Calculated properties

| compound | symmetry | system | functional | remark | result | measured |
|---|---|---|---|---|---|---|
| NbW | Cmmm | at p = 10 GPa | LAK | - | volume 17 Å³ per atom | - |
| ordered In0.25Ga0.75P | R3m | - | GFN1-xTB (tight binding) | - | volume 23 Å³ per atom | - |
| Hf2BSe | R3m | - | DFT-PBEsol | - | elastic Debye temperature 393.6 K | - |
| MgS | R3m | - | DFT-r2SCAN | - | computed smallest direct gap 4.142 eV | - |
| K3InI4 | I4/mmm | +1% strain applied along the [100] axis | SevenNet-0 (machine-learned potential) | - | energy relative to the unstrained cell 0.336 meV/atom; uniaxial stress, positive in tension 0.227 GPa | - |
| Mg5CdO6 | P-6m2 | lattice fixed to that of Mg5ZnO6 | DFT-PBEsol | - | median energy of the optical transitions 9.486 eV | - |
| VGeP | I4mm | - | DFT-PBEsol | without LO-TO splitting | highest zone-center phonon 325 cm⁻¹ | - |
| titanium monoarsenide | P-6m2 | biaxial ε_∥ = -3%, (0001) plane | MACE-MPA-0 (machine-learned potential) | without LO-TO splitting | highest zone-center phonon 240 cm⁻¹ | - |
| Zn2Cd2SeS3 | P1 | - | BLYP | - | volume 25 Å³ per atom | - |
| SnS | P3m1 | - | LAK | doubtful: it includes the strain energy of another functional's geometry | formation energy -0.4 eV per atom | SnS (Pnma): formation enthalpy = -100 kJ/mol (298 K) |
| NiC2N2SeS | Cm | -1.5% strain applied along the [010] axis | DFT-HSE06 | - | largest spin moment on one atom 1.544 μB | - |
| In5AlN6 | P3m1 | - | DFT (LDA) | doubtful: the gap is so narrow that the bands may be crossed or inverted | computed band gap 0.1 eV | - |
| barium diiodide | P-62m | - | AM05 | - | volume 42 Å³ per atom | BaI2 (Pnma): volume = 42.18 Å³/atom (diffraction) |
| Cu2ZnZrSe4 | I-42m | - | DFT-PBEsol | - | lowest optical phonon at the zone centre (negative if imaginary) 44.49 cm⁻¹ | - |
| MgZnY | P-62m | - | DFT-r2SCAN | - | formation energy -0.1 eV per atom | - |
| CaPd2Ga3 | P6/mmm | - | PET-MAD-S 1.6 (machine-learned potential) | - | bulk modulus 89 GPa | - |
| Rb2Sr2AsSb | P4mm | - | DFT-r2SCAN | - | formation energy -1.0 eV per atom | - |
| AgInC4N4 | P-43m | - | DFT-r2SCAN | - | static dielectric constant 3 | - |
| Ge3Sn2Se4Te | R3m | - | PET-OMAD-S (machine-learned potential) | - | elastic constant C44 23.98 GPa; Poisson's ratio (Hill average) 0.304; longitudinal speed of sound in a polycrystal 3.294 km/s; transverse speed of sound in a polycrystal 1.747 km/s; elastic Debye temperature 200.3 K | - |
| In2PAs | P3m1 | +2.4% biaxial strain in the (0001) plane | GFN1-xTB (tight binding) | without LO-TO splitting | highest zone-center phonon 333 cm⁻¹ | - |
| PbCd3Se3Te | Pmm2 | biaxial ε_∥ = -3%, (010) plane | DFT-r2SCAN | - | volume 32 Å³ per atom | - |
| ZrPt8 | I4/mmm | - | DFT-r2SCAN | - | density of states within about 0.2 eV of the Fermi level 0.885 states/eV per atom | - |
| wolframite indium orthotantalate | P2/c | shear strain of +4.5% between the [100] and [010] directions | DFT-PBEsol | - | static dielectric constant 18 | - |
| Hf6N2O | P-31m | - | rMS-RPBEl | - | volume 15 Å³ per atom | - |
| Cs2LiInI4 | P2/m | - | PET-OMat-S+D3(BJ) (machine-learned potential) | without LO-TO splitting | highest zone-center phonon 157 cm⁻¹ | - |
| Zn2LaInSi | I4mm | - | DFT-r2SCAN | - | volume 21 Å³ per atom | - |
| Mn3FeAl4 | P4/mmm | +3% biaxial strain in the (110) plane, other dimensions held | HSE03 | doubtful: it relaxed to a cell whose proportions differ from the given one's by over 8% | density of states within about 0.2 eV of the Fermi level 0.363 states/eV per atom; spin polarisation near the Fermi level -49.57 %; largest spin moment on one atom 4.116 μB; energy relative to the unstrained cell 12.25 meV/atom; mean in-plane stress, positive in tension 4.486 GPa | - |
| K4InI3Br2 | C2/m | +3% strain applied along the [010] axis | SevenNet-l3i5+D3(BJ) (machine-learned potential) | - | volume 41 Å³ per atom | - |
| GaScSeTe2 | R-3m | - | r2SCAN+rVV10+SOC | - | density of states within about 0.2 eV of the Fermi level 0.293 states/eV per atom | - |
| LaTi2Ni | P4/mmm | - | DFT-PBEsol | - | bulk modulus 82 GPa | - |
| LaIn2Al | P4/mmm | - | HSE12s | - | density of states within about 0.2 eV of the Fermi level 0.484 states/eV per atom; shear modulus (Hill average) 36.62 GPa; Young's modulus (Hill average) 90.64 GPa; elastic constant C11 106.0 GPa; elastic constant C12 33.30 GPa; elastic constant C13 34.21 GPa | - |
| reidite (zirconium orthosilicate) | I41/a | at p = 15 GPa | DFT-r2SCAN | without LO-TO splitting | highest zone-center phonon 951 cm⁻¹ | ZrSiO4 (I41/a) at ambient pressure: highest zone-centre phonon = 887 cm⁻¹ (298 K, Raman) |